First-principles data

barium gadolinium scandium oxide (BaGdScO4) [P4/nmm] by r2SCAN → formation enthalpy -3.5 eV/atom
thallium cobalt fluoride (TlCoF4) [P4/nmm] by r2SCAN+U → formation enthalpy -2.1 eV/atom
scandium nickel antimonide (Sc9Ni2Sb9) [P-1], treated as non-magnetic by r2SCAN → formation enthalpy -1.0 eV/atom
gadolinium bismuth oxide (Gd2Bi4O9) [P42/mcm] by r2SCAN → formation enthalpy -2.1 eV/atom
samarium oxide bromide (SmOBr) [P4/nmm] by rev-vdW-DF2 → formation enthalpy -3.0 eV/atom [measured: formation enthalpy = -941.3 kJ/mol (with estimated heat capacities, at 298 K, by Knudsen effusion)]
barium lanthanum palladium oxide (BaLa2PdO5) [P4/mbm] by r2SCAN+rVV10 → formation enthalpy -3.0 eV/atom
K3LiSiO4 [C2] by r2SCAN → formation enthalpy -2.3 eV/atom
bismuth indate (BiInO3) [R-3] by r2SCAN → formation enthalpy -1.5 eV/atom
scandium zirconium antimonide (Sc2Zr3Sb4) [P63/mcm] by r2SCAN → formation enthalpy -0.8 eV/atom
diarsenic trioxide (As2O3) [P1] by r2SCAN+D4 → formation enthalpy -1.3 eV/atom [measured: As4O6 (monoclinic, P21/c): formation enthalpy = -313 kcal/mol, or -1.36 eV/atom (298 K)]
CaLaOCl3 [Cmmm] by r2SCAN+rVV10 → formation enthalpy -3.0 eV/atom
LiCaBi intermetallic [F-43m] by r2SCAN → formation enthalpy -0.9 eV/atom
PdIF [Pca21] by rev-vdW-DF2 → formation enthalpy -0.7 eV/atom
KCa2In intermetallic [Fm-3m] by r2SCAN → formation enthalpy -0.2 eV/atom
GdGa2 intermetallic [P6/mmm] by PBE → formation enthalpy -0.7 eV/atom [measured: formation enthalpy = -218.4 kJ/mol, or -0.7545 eV/atom (high-temperature direct synthesis calorimetry)]
inverse spinel nickel cobalt oxide [Imma] by PBE → formation enthalpy -0.8 eV/atom
TlMnO(OH)3 [P1] by r2SCAN+U+rVV10 → formation enthalpy -1.2 eV/atom
IrTeBr [F-43m] by r2SCAN+rVV10 → formation enthalpy -0.3 eV/atom
ThNi2 intermetallic [P6/mmm], treated as non-magnetic by r2SCAN → formation enthalpy -0.4 eV/atom
calcium copper nitride (CaCuN) [P4/nmm], treated as non-magnetic by r2SCANh → formation enthalpy -0.2 eV/atom
chromium(VI) oxide (CrO3) [R3] by r2SCAN+rVV10 → formation enthalpy -1.5 eV/atom [measured: CrO3 (Ama2): formation enthalpy = -578 kJ/mol (298 K)]
LiB3O5 [P1] by r2SCAN+D4 → formation enthalpy -2.5 eV/atom [measured: Li2B6O10 (Pna21): formation enthalpy = -1113.7 kcal/mol (polycrystal, 298 K, solution calorimetry)]
cesium copper zinc arsenide (Cs3CuZn2As3) [P-62m], treated as non-magnetic by r2SCAN+rVV10 → formation enthalpy -0.5 eV/atom
strontium sulphate (SrSO4) [P6222] by r2SCAN → formation enthalpy -2.4 eV/atom [measured: SrSO4 (celestite, Pnma): formation enthalpy = -345.3 kcal/mol (298 K)]